DFT results

HSE06 + spin-orbit coupling run on W3MoSe8 (space group P-6m2) finished: thermoelectric power of the undoped crystal parallel to the a axis at 900 K = -1 μV K⁻¹, Seebeck coefficient S_c of the undoped material at 600 K = -679 μV K⁻¹, Seebeck coefficient S_c of the undoped material at 900 K = -417 μV K⁻¹
r²SCAN+rVV10 run on LiTe3 (space group #165) finished: Te–Te nearest-neighbor distance = 2.86 Å, Li–Te nearest-neighbor distance = 3.05 Å
r2SCAN meta-GGA run on NaMn3Br8 (space group #12) finished: Curie temperature = 64 K, θ_CW = 73 K, spin-wave stiffness constant D = 56 meV Å², exchange stiffness = 0.97 pJ/m
DD-RSH-CAM run on cubic InAs (space group #216), bismuth atom occupying an indium lattice site (Bi_{In}) (remark: further charges may be stable) finished: ε(2+/1+) − E_v = 0.17 eV, E_c − ε(2+/1+) = 0.30 eV
HSE06 + spin-orbit coupling run on BaSrZrSnO6 (space group #216), free carriers (electrons) finished: Seebeck coefficient at 300 K and a carrier concentration of 1e+18 cm⁻³ = -412 μV K⁻¹, Seebeck coefficient at 300 K and a carrier concentration of 1e+19 cm⁻³ = -234 μV K⁻¹, Seebeck coefficient at 300 K and a carrier concentration of 1e+20 cm⁻³ = -121 μV K⁻¹
r2SCAN meta-GGA run on MnPSe3 (space group #12) finished: Néel temperature = 89 K, mean-field ordering temperature = 151 K, θ_CW = -181 K, bandwidth of spin-wave excitations = 16 meV, maximum magnon propagation speed = 9.5 km/s, smallest spin wave velocity = 1.0 km/s; vs experiment: MnPSe3 (R-3): Néel temperature = 74 K (by neutron scattering), Curie-Weiss temperature = -146 K (fitted from 280 to 400 K, from the magnetic susceptibility, on a powder), highest magnon energy = 8.5 meV (at 15 K, by inelastic neutron scattering, on a powder)
HSE06 + spin-orbit coupling run on SrIn2N2 (space group #194), hole carriers finished: highest power factor normalised by the relaxation time at 600 K = 18 ×10¹⁰ W/(m K² s), highest power factor normalised by the relaxation time at 900 K = 35 ×10¹⁰ W/(m K² s)
r²SCAN + spin-orbit coupling run on Ca4SbAsO (space group #107) finished: intrinsic σ/τ at 600 K = 5.7e-06 ×10¹⁸ per Ω m s
r2SCAN meta-GGA run on Y3InGa3 (space group C2/m) finished: electronic density of states at the Fermi level N(E_F) = 0.48 per eV per atom, unrenormalized Sommerfeld coefficient γ_0 = 7.84 mJ/(mol K²)
r²SCAN + spin-orbit coupling run on Y2FeIrSi2 (space group P-4m2) finished: magnetocrystalline anisotropy K = 0.18 MJ/m³
r²SCAN with HSE06's shift run on Te46Si20Ge19As15 glass (remark: a learned potential made the glass; this method failed a lab check: Tauc gap, between like materials) finished: computed Tauc-plot optical bandgap = 0.660 eV
HSE06 hybrid DFT run on MnRhO4 (space group Cmmm) finished: computed band gap = 0.45 eV
r²SCAN + spin-orbit coupling run on Mn2Co5Ga3 (space group #166) finished: magnetocrystalline anisotropy K = -0.20 MJ/m³, magnetic anisotropy energy (MAE) = -0.021 meV per magnetic atom
r²SCAN+rVV10 run on Y8PdS3 (space group #186) finished: EFG V_zz (S) = -1.38 ×10²¹ V/m², (V_xx − V_yy)/V_zz at the S site = 0.95, S quadrupolar coupling constant C_Q (absolute value) = 2.31 MHz, maximum sulfur nuclear quadrupole resonance (NQR) frequency = 1.32 MHz
r2SCAN meta-GGA run on BaPtIn4 (space group #63) finished: EFG V_zz (Pt) = 2.91 ×10²¹ V/m², (V_xx − V_yy)/V_zz at the Pt site = 0.01
r²SCAN with HSE06 band edges run on monoclinic HfO2 (space group #14), aluminum atom occupying a hafnium lattice site (Al_{Hf}), under the most favorable growth conditions for the defect finished: defect formation enthalpy with the Fermi energy at midgap = 0.92 eV